Computed values

At the WC level, intermetallic MnPt7 (Cmmm, No. 65) (remark: doubtful: it includes the strain energy of another functional's geometry) shows a formation energy of -0.14 eV per atom.

At the PET-OMat-S (machine-learned potential) level, Ru3Ni2Al5 (P2/m) (remark: without LO-TO splitting) shows a highest optical phonon frequency at Γ of 419 cm-1.

At the GGA-PBEsol level, ZnMg4S2Se3 (I-4m2, No. 119) shows a formation energy of -1.16 eV per atom.

According to GGA-PBEsol, V2MoCoIr2Si3 (Amm2, No. 38) has a magnetic moment of 0.21 μB/atom.

At the r²SCAN+rVV10 level, delafossite PdCoO2 (R-3m, No. 166) (+3% shear, axes [1-100] and [0001]) shows a density of states N(E) averaged over approximately EF ± 0.2 eV of 0.119 states/eV per atom, an energy relative to the unstrained structure of 1.714 meV atom⁻¹ and a shear stress σs of 1.813 GPa.

In the lab, unstrained C5H6N2O5 (P-1) shows a volume of 9.51 Å³/atom (298 K, diffraction). According to r²SCAN+rVV10, C5H6N2O5 (P-1, No. 2) ((001) in-plane biaxial strain of +1.2%) has a V/N of 8.9 Å³/atom.

At the r²SCAN level, BaRu2Ge2 (Fddd) (at 6 GPa) shows a V/N of 20.5 Å³/atom.

At the DFT-LDA level, PdS6Br2 (P-1, No. 2) (+1% strain along [001], no Poisson relaxation) shows a calculated minimum direct band gap of 0.832 eV.

According to vdW-DF, MoPt3 (Pmmm) has a density of states N(E) averaged over approximately EF ± 0.2 eV of 0.810 states/eV per atom, a ⟨vF⟩ of 4.744 10⁵ m/s and a ΔE relative to Pmmn of 20.22 meV atom⁻¹.

According to DFT-LDA, Ir4SiGe (Pmn21) (on the lattice of Co4SiGe) has a calculated electronic band gap of 0.00 eV.

At the GGA-PBEsol level, B5PN2Sb2 (Imm2, No. 44) shows a V/N of 11.3 Å³/atom.

According to GFN1-xTB (tight binding), lead cadmium telluride (Pb3CdTe4) (R-3m, No. 166) ((0001) in-plane biaxial strain of +1.2%) has a V/N of 30.0 Å³/atom.

According to GGA-PBEsol, NaAuO2 (Cmcm) (+1% uniaxial strain along [010]) (remark: doubtful) has a harmonic mean of the directional hole effective masses of 2.047 m0.

At the TASK level, lead cadmium bromide (Pb2CdBr6) (P-31m, No. 162) shows a harmonic mean of the directional hole effective masses of 0.907 m0.

At the GGA-PBEsol level, TaGeSb (P4/nmm, No. 129) shows a formation energy of -0.26 eV per atom.

According to WC, NbWCN (P3m1, No. 156) (pressure: 6 GPa) has a density of states N(E) averaged over approximately EF ± 0.2 eV of 0.446 states/eV per atom.

According to GGA-PBEsol, cobalt nickel arsenide (Co2Ni9As) (P4/mmm, No. 123) has a formation energy of -0.05 eV per atom.

At the LC-ωPBE level, Ti2RuNiBi2 (I-42d) shows a lowest optical phonon frequency at Γ (imaginary shown as negative) of 81.58 cm-1.

According to PET-OMat-S (machine-learned potential), NaGaS2 (I-42d) (on the lattice of AgGaS2) has a Voigt–Reuss–Hill shear modulus of 6.35 GPa, an aggregate Young's modulus Y (VRH) of 18.39 GPa, a C11 of 75.94 GPa, a C12 of 56.56 GPa, a C13 of 54.93 GPa and a C33 of 61.35 GPa.

According to HSEsol, intermetallic Y3Ru2In (P4/mmm, No. 123) (+2% strain along [100], no Poisson relaxation) has a calculated electronic band gap of 0.00 eV.

According to HSE06+BSE, wurtzite-derived BeSiN2 ((001) in-plane biaxial strain of -0.75%) has a refractive index at 589 nm including excitonic effects of 2.144.

At the AM05 level, C16H2Br2F10N4 (P-1, No. 2) (pressure: 6 GPa) (remark: doubtful) shows a CBM effective mass of 3.57 m0.

At the PET-OMat-S (machine-learned potential) level, intermetallic Pd2NiSn (P4/mmm, No. 123) shows a Voigt–Reuss–Hill shear modulus of 58.08 GPa, an aggregate Young's modulus Y (VRH) of 154.4 GPa, a C11 of 206.0 GPa, a C12 of 124.8 GPa, a C13 of 120.7 GPa and a C33 of 209.6 GPa.

At the HSE level, TiZn7 (Fm-3m) shows a calculated electronic band gap of 0.00 eV.

According to GGA-PBEsol, intermetallic Ti5Au (C2/m, No. 12) has a lowest optical phonon frequency at Γ (imaginary shown as negative) of 22.41 cm-1.

At the r²SCAN level, Ga5N2AsSb2 (I-4m2, No. 119) shows a reflectivity R(λ = 589 nm) of 26.11 %, a refractive index at 589 nm of 2.760, an extinction coefficient k at 589 nm of 0.896, a refractive index at 193 nm of 1.625 and an extinction coefficient k at 193 nm of 2.183.

At the r²SCAN level, Ta2MnIn (P4/mmm) shows a formation energy of 0.10 eV per atom.

According to DFT-LDA, Sc2Fe2CSn2 (C2/m, No. 12) (ferromagnetic) has a magnetic moment of 0.53 μB/atom.

According to GGA-PBEsol, InAl3N3P (Cm, No. 8) has a V/N of 15.1 Å³/atom.

At the r²SCAN-L level, Zn2SnSSe2 (Imm2, No. 44) (remark: doubtful: it includes the strain energy of another functional's geometry) shows a formation energy of -0.45 eV per atom.

According to RPA@r²SCAN, Sc2Ag (I4/mmm) has a formation energy of -0.13 eV per atom.

At the DD-PBE0 level, H8TiN2F6 (P-3m1, No. 164) shows a calculated electronic band gap of 10.04 eV.